Simulation summary

Q: What does Tersoff (force field) give for wurtzite GaAs (-1.5% biaxial strain in the (11-20) plane)?
A: The E(ε) − E(0) is 4.350 meV per atom and the mean in-plane stress σ_∥ (positive = tensile) is -2.045 GPa.

In the lab, Y2C (R-3m) shows a volume of 22.71 Å³/atom (diffraction).
Q: What does MS-B86bl give for Y2C electride (space group R-3m)?
A: The average volume per atom is 23.4 A^3/atom.

Q: What does GGA-PBEsol give for HfCdZn (space group P4/nmm)?
A: The lowest optical phonon frequency at Γ (imaginary shown as negative) is 51.70 cm-1, the ρ_ph(300 K) in the ab plane is 22.93 μΩ cm, the phonon-limited resistivity along the c axis at 300 K is 38.51 μΩ cm, the electron-phonon coupling strength λ is 0.544 and the average distance an electron travels between collisions at 300 K is 7.625 nm.

Q: What does EAM (force field) give for Ta₅Mo₃ (space group Im3̄m)?
A: The average volume per atom is 17.0 A^3/atom.

In experiments on Mg2SiO4 (forsterite, Pnma), the static permittivity is 6.22 (298 K).
Q: What does GGA-PBEsol give for Mg2SiO4 (space group I-42d)?
A: The static k value is 9.5.

Task: estimate the r2SCAN meta-GGA result for Rb₅AuI₄ (space group I4/mmm).
Answer: theoretical density 3.817 g cm⁻³, ⟨d_NN⟩ 3.618 Å, length of lattice vector a 5.188 Å, cell length c 36.59 Å and ⟨d⟩ from the Rb site to its 6 NNs 3.666 Å

Task: estimate the GGA-PBEsol result for WMo (space group Cmmm).
Answer: electronic density of states near the Fermi level (within about 0.2 eV) 0.549 states/eV per atom, ⟨v_F⟩ 7.702 10⁵ m/s, Voigt–Reuss–Hill shear modulus 140.4 GPa, modulus of elasticity (Hill average) 364.9 GPa, VRH Poisson's ratio 0.299 and speed of sound (longitudinal, polycrystalline) 5.728 km/s

Task: estimate the GGA-PBEsol result for ZrNi₂Cu₃ (space group P6/mmm) (remark: without LO-TO splitting).
Answer: highest-frequency Γ mode without LO–TO splitting 370 cm-1

Q: What does DFT-LDA give for Mg2ZnAl (space group P63/mmc) (remark: doubtful: it includes the strain energy of another functional's geometry)?
A: The ΔE_f is 0.04 eV atom⁻¹.

Q: What does PET-MAD-S 1.6 (machine-learned potential) give for Ta₃Ir₅ (space group Amm2) (at 6 GPa)?
A: The average volume per atom is 15.1 A^3/atom.

Q: What does PET-MAD-S 1.6 (machine-learned potential) give for ordered Sc₀.₅In₀.₅N (space group I4₁/amd) (remark: without LO-TO splitting)?
A: The highest-frequency Γ mode without LO–TO splitting is 507 cm-1.

Q: What does rVV10 give for AuAsTe (space group Cm)?
A: The electronic density of states near the Fermi level (within about 0.2 eV) is 0.364 states/eV per atom.